Simulation summary

α-Hf / PBEsol / volume per atom 22 A^3/atom; vs lab value: volume 22.38 Å³/atom (diffraction)
orthorhombic ordered Sn0.5Ge0.5 (Imm2, orthorhombic), +2% axial strain in the [010] direction / PBEsol / volume per atom 29 A^3/atom
monoclinic ZrPdSe4 (P2/m, monoclinic) / rev-vdW-DF2 / volume per atom 23 A^3/atom
ScGaB2N4 (Amm2), +0.5% uniaxial strain along [010] / PBEsol / volume per atom 9 A^3/atom
bcc Fe / PBEsol / volume per atom 11 A^3/atom; vs lab value: volume 11.77 Å³/atom (300 K, diffraction)
Sr2H3I (P-3m1), -1% uniaxial strain along [1-100] / PBE / volume per atom 20 A^3/atom
AlCu (P4/mmm), -1.5% uniaxial strain along [110] / PBEsol / volume per atom 13 A^3/atom; vs lab value: unstrained AlCu (C2/m): volume 14.03 Å³/atom (diffraction)
cubic PbTiO3, P = 4 GPa / PBEsol / volume per atom 12 A^3/atom; vs lab value: PbTiO3 (P4mm) at ambient pressure: volume 12.67 Å³/atom (158 K, diffraction)
trigonal Cd3SeTe2 (P3m1, trigonal), P = 4.5 GPa / PBEsol+D3(BJ) / volume per atom 28 A^3/atom
tetragonal LaCo2B2 (I4/mmm, tetragonal) / PBEsol / volume per atom 13 A^3/atom
trigonal CaZrO3 (P3m1, trigonal), (0001) biaxial strain, ε = +2% / SevenNet-l3i5+D3(BJ) (machine-learned potential) / volume per atom 13 A^3/atom; vs lab value: unstrained CaZrO3 (Pm-3m): volume 12.99 Å³/atom (diffraction)
cubic NiPdRh4S8 (F-43m, cubic), (001) biaxial strain, ε = -1.2% / PBE / volume per atom 17 A^3/atom
trigonal TiCoNiSi6 (P3m1, trigonal), +2% axial strain in the [1-100] direction / PBEsol / volume per atom 14 A^3/atom
ScTaO4 (Pmn21) / PBEsol / volume per atom 19 A^3/atom
cubic CaSnO3 / r2SCAN / volume per atom 13 A^3/atom; vs lab value: volume 10.97 Å³/atom (diffraction)
LiIrF6 (R-3) / SevenNet-l3i5 (machine-learned potential) / volume per atom 14 A^3/atom; vs lab value: volume 12.60 Å³/atom (diffraction)
tetragonal Fe2CoPd (P4/mmm, tetragonal) / PBEsol / volume per atom 12 A^3/atom
triclinic Li8Cu3Cr2O10 (P1, triclinic) / PBE+U / volume per atom 10 A^3/atom
trigonal ordered Ge0.25Si0.75 (P3m1, trigonal), +1.6% axial strain in the [0001] direction / PBEsol / volume per atom 21 A^3/atom
trigonal ordered TaWSe2.5Te1.5 (P3m1, trigonal), (0001) biaxial strain, ε = -0.75% / PBE+D3(BJ) / volume per atom 22 A^3/atom
TiSnO4 (R-3m) / PBEsol / volume per atom 10 A^3/atom
monoclinic SiC (Cm, monoclinic) / GFN1-xTB (tight binding) / volume per atom 11 A^3/atom; vs lab value: SiC (51-layer polytype, R3m): volume 10.34 Å³/atom (diffraction)
monoclinic HfWS4 (C2/m, monoclinic) / rev-vdW-DF2 / volume per atom 19 A^3/atom
KBe2BO3F2 (R32), at 5 GPa / LAK / volume per atom 10 A^3/atom; vs lab value: KBe2BO3F2 (R-3c) at ambient pressure: volume 11.77 Å³/atom (298 K, diffraction)
trigonal TiVMoN3 (P3m1, trigonal) / PBE / volume per atom 9 A^3/atom
monoclinic ordered Sn0.5Si0.5O2 (P2, monoclinic) / rigid-ion Morse (force field) / volume per atom 15 A^3/atom
tetragonal ZrO2 (P4_2/nmc, tetragonal) / PET-MAD-S 1.6 (machine-learned potential) / volume per atom 11 A^3/atom; vs lab value: volume 11.13 Å³/atom (diffraction)
monoclinic ordered In0.5Ga0.5As (Cm, monoclinic), ordering with Cm symmetry, 61% of pairs unlike / PBE / volume per atom 27 A^3/atom
trigonal GaAlCO (P3m1, trigonal), +2.4% axial strain in the [0001] direction / PBEsol / volume per atom 12 A^3/atom
rhombohedral Ag3Pd3GaSb (R3m, rhombohedral) / PET-OMat-S (machine-learned potential) / volume per atom 17 A^3/atom
monoclinic ordered Mg0.5Hg0.5Te5 (C2/m, monoclinic) / PBE / volume per atom 35 A^3/atom
tetragonal Ba2PbSn3O9 (P4/mmm, tetragonal), P = 7.5 GPa / r2SCAN / volume per atom 13 A^3/atom